Computed values

With PBEsol, we obtain for Ag₂InSb (I4/mmm, #139) (at 4 GPa) a mean atomic volume of 19.9 Å3/atom. With PBEsol, we obtain for K₂Sn₂CS (P3m1, #156) (remark: doubtful: it includes the strain energy of another functional's geometry) a formation energy from the elements of 0.11 eV/atom. Calculations on ordered Hf₀.₅Zr₀.₅C (R3̄m, #166) with LDA yield a density of states within about 0.2 eV of the Fermi energy of 0.147 states/eV per atom. With SevenNet-0 (machine-learned potential), we obtain for Ta₄Ti₃C₇ (Cm, #8) a B0 of 280 GPa. With PBE+D3(BJ), we obtain for ordered GaTe₀.₂₅Se₀.₅S₀.₂₅ (P3m1, #156) (P3m1 order with 12% unlike pairs) a formation energy from the elements of -0.50 eV/atom. With PBEsol, we obtain for NaSn₂As₂ (R3̄m, #166) (-1.5% biaxial strain in the (0001) plane) a calculated band gap Eg of 0.00 eV. Experiment gives unstrained NaSn2As2 (R-3m) a band gap of 0 eV (a metal, no gap). Calculations on SrPbZrTiO₆ (I4̄, #82) with PBE yield a lattice constant a of 5.703 Å, a unit cell dimension c of 8.177 Å, a ρ_calc of 6.616 g cm⁻³ and a nearest-neighbor distance averaged over all atoms of 2.129 Å. With PET-OMat-S (machine-learned potential), we obtain for ordered AlAs₀.₅Sb₀.₅ (P3m1, #156) (+4.5% uniaxial strain along [1-100]) an energy relative to the unstrained structure of 14.00 meV per atom and a uniaxial tensile stress (negative in compression) of 3.655 GPa. Calculations on ordered LaAl₀.₅In₀.₅Ge₀.₅Si₀.₅ (Imm2, #44) (-1.5% uniaxial strain along [100]) with PET-OMat-S (machine-learned potential) yield a mean atomic volume of 24.6 Å3/atom. With PBE+D3(BJ), we obtain for a sheet of Sb2Te3 (-0.5% biaxial strain in its plane) an electron affinity of 4.06 eV. With PBE, we obtain for Sn₂PbSeTe₂ (P3m1, #156) a calculated band gap Eg of 0.22 eV. With PBEsol, we obtain for ordered PbZr₀.₅Ti₀.₅O₃ (I4/m, #87) (+0.8% biaxial strain in the (001) plane) an energy relative to the unstrained structure of 1.288 meV per atom and an average of the two in-plane principal stresses (tension taken as positive) of 2.255 GPa. With PBE0@PBE, we obtain for Cd₂ZnS₃ (P3m1, #156) a calculated direct gap Eg,dir of 2.845 eV. With PET-OMat-S (machine-learned potential), we obtain for orthorhombic LaBO₃ (at 3 GPa) a mean atomic volume of 12.3 Å3/atom. Experimentally, LaBO3 (Pnma) at ambient pressure has a volume of 12.52 Å³/atom (diffraction). Calculations on CrTa₂VO₈ (Cmmm, #65) with PBE+U yield a formation energy from the elements of -2.97 eV/atom. Calculations on KNiPS₄ (P4₂/mnm, #136) (+2% biaxial strain in the (001) plane) with r2SCAN (remark: doubtful) yield a hole effective mass (harmonic mean over directions) of 4.412 m₀.